Computed values

Cd2BN2Cl (C2/c) by PBEsol0 (remark: without LO-TO splitting) => highest-frequency Γ mode without LO–TO splitting 1743 1/cm
Nb₃In (P4/mmm) by r2SCAN meta-GGA => bulk resistivity at room temperature 29.4 uOhm cm
Pb₂Cd₂S₃Se (R3̄m) by HSE06 hybrid DFT => computed Eg (direct) 1.409 eV
Ba₂MgSe₂I₂ (I4/mmm) by SevenNet-0 (machine-learned potential) => bulk modulus B0 28 GPa
CsRbGeBr₂Cl₂ (I4mm) by r2SCAN meta-GGA => reciprocal of the direction-averaged inverse hole effective mass 0.155 m0, highest zone-center phonon frequency of the computed cell 207.2 1/cm
Hg₂Zn₄S₅Se (R3m), biaxially strained by -1% in the (0001) plane by r2SCAN meta-GGA => lowest ω_opt(Γ) (< 0 if imaginary) 20.48 1/cm
InGaP₂ (R3m), same cell size and shape as InGaAs₂ by PET-OMat-S (machine-learned potential) (remark: without LO-TO splitting) => highest-frequency Γ mode without LO–TO splitting 305 1/cm [observed: unstrained InGaP2 (alloy, F-43m): highest zone-centre phonon 372 cm⁻¹ (infrared transmission)]
Y₂Sc₂CAs₂ (I4/mmm) by rVV10 => ΔEf -1.02 eV atom⁻¹
Ta4Cr (R-3m) by HSE06 hybrid DFT (remark: without LO-TO splitting) => highest-frequency Γ mode without LO–TO splitting 258 1/cm
Sc₄Zn₃AgSn₄ (Imm2) by N12 => density of electronic states g(E) within roughly 0.4 eV on either side of the Fermi level 0.439 states/eV per atom
NaCdIrH₆ (F4̄3m), pressurized to 7.5 GPa by HSE06 hybrid DFT => a 6.726 Å, ρ_calc 7.285 g cm⁻³, mean NN distance 1.813 Å, shortest Cd nearest-neighbour distance 2.378 Å, longest Cd bond length in the first coordination shell 2.378 Å, dilatation ΔV/V -9.634 %
CsRbTl₂Hg₂S₄ (P2), biaxially strained by +1% in the (001) plane by DFT (PBEsol) => computed Eg (direct) 1.390 eV
ZrPd₃ (Pm3̄m) by PET-OMat-S (machine-learned potential) (remark: without LO-TO splitting) => highest-frequency Γ mode without LO–TO splitting 191 1/cm
W₃V (Cmmm) by r2SCAN meta-GGA => lowest ω_opt(Γ) (< 0 if imaginary) 99.11 1/cm
TiV₆Ga (Amm2) by r2SCAN meta-GGA (remark: doubtful) => electron-phonon coupling constant λ 1.151, mean free path of electrons at room temperature 1.480 nm
RhCu (P4mm) by PET-OMat-S (machine-learned potential) => mean atomic volume 13.1 A^3/atom
Mn2FeGe (F-43m) by HSE06 hybrid DFT (remark: doubtful; without LO-TO splitting) => highest-frequency Γ mode without LO–TO splitting 213 1/cm
Y₄AgIn (P4/mmm) by MACE-MPA-0 (machine-learned potential) (remark: without LO-TO splitting) => highest-frequency Γ mode without LO–TO splitting 130 1/cm
BaSr₂I₆ (R3̄m) by HSE06 hybrid DFT => computed band gap Eg 4.35 eV
NbIr (P4/mmm) by HSE06 hybrid DFT => mean atomic volume 15.6 A^3/atom [observed: volume 15.66 Å³/atom (diffraction)]
BaMgAl (I4/mmm), under uniaxial strain of +1% in the [110] direction by HSEsol => computed band gap Eg 0.00 eV
beta-white P by rVV10 => computed Eg (direct) 2.737 eV [observed: band gap 1.9 eV (fibrous red phosphorus)]
Ba2MnZn2As2O2 (I4/mmm), -1% biaxial strain in the (001) plane by PBEsol+SOC => magnetization M 0.52 Bohr magnetons per atom
MoRu₅Si₄ (P4/mmm) by PET-MAD-S 1.6 (machine-learned potential) (remark: without LO-TO splitting) => highest-frequency Γ mode without LO–TO splitting 439 1/cm